- HfZrCSb [P-6m2]: optB86b-vdW formation energy per atom -0.86 eV/atom
- monoclinic SbNSe [P21/c]: rVV10 formation energy per atom -0.05 eV/atom
- rhombohedral RbAgF2 [R-3m]: rSCAN (remark: doubtful: it includes the strain energy of another functional's geometry) formation energy per atom -1.93 eV/atom
- cubic TlKHgTe [F-43m]: PBEsol formation energy per atom -0.44 eV/atom
- orthorhombic ScNbO4 [Cmc21]: MACE-MPA-0 (machine-learned potential) formation energy per atom -3.06 eV/atom
- Ta5VCN2 [P3m1]: SCAN formation energy per atom -0.79 eV/atom
- Mg2Y [I4/mmm]: MACE-MPA-0 (machine-learned potential) formation energy per atom -0.06 eV/atom; vs measured: Mg2Y (P63/mmc): formation enthalpy -42.61 kJ/mol (calorimetry)
- hexagonal VRuGe [P-6m2]: HSE06 formation energy per atom -0.31 eV/atom
- orthorhombic Sr3Ga2SnGe [Imm2]: r2SCAN formation energy per atom -0.70 eV/atom
- tetragonal ZrRuNiSi2 [I-4m2]: r²SCAN-L formation energy per atom -0.73 eV/atom
- tetragonal Cs2PdBr4 [I4/mmm]: rSCAN (remark: doubtful: it includes the strain energy of another functional's geometry) formation energy per atom -1.47 eV/atom
- CuAgB2S4 [I-4]: r²SCAN+D4 formation energy per atom -0.42 eV/atom
- orthorhombic MgP2 [Pna21]: LDA (remark: doubtful: it includes the strain energy of another functional's geometry) formation energy per atom -0.37 eV/atom
- BaIn2Te4 [Cccm]: r2SCAN formation energy per atom -0.98 eV/atom
- rhombohedral Mo2O3 [R-3c]: vdW-DF2 (remark: doubtful: it includes the strain energy of another functional's geometry) formation energy per atom -2.03 eV/atom
- Ba2LaS3 [P-3m1]: RPA@r²SCAN formation energy per atom -2.41 eV/atom
- hexagonal Sc2Ni2Te [P-6m2]: HSE06 (remark: doubtful: it includes the strain energy of another functional's geometry) formation energy per atom -0.70 eV/atom
- double perovskite Ba2MgTeO6: PBEsol formation energy per atom -2.43 eV/atom
- TiRu3 [Pm-3m]: TM formation energy per atom -0.18 eV/atom
- tetragonal Hf2Co [I4/mcm]: HSE06 formation energy per atom -0.07 eV/atom
- rhombohedral Sc2SeS [R-3m]: MS2 formation energy per atom -1.88 eV/atom
- tetragonal ScGa4N5 [I4/m]: RPA@r²SCAN formation energy per atom -0.53 eV/atom
- rhombohedral Ti2SiO [R3m]: r2SCAN formation energy per atom -1.48 eV/atom
- TaNb2Al9 [Fmmm]: HSE06 formation energy per atom -0.48 eV/atom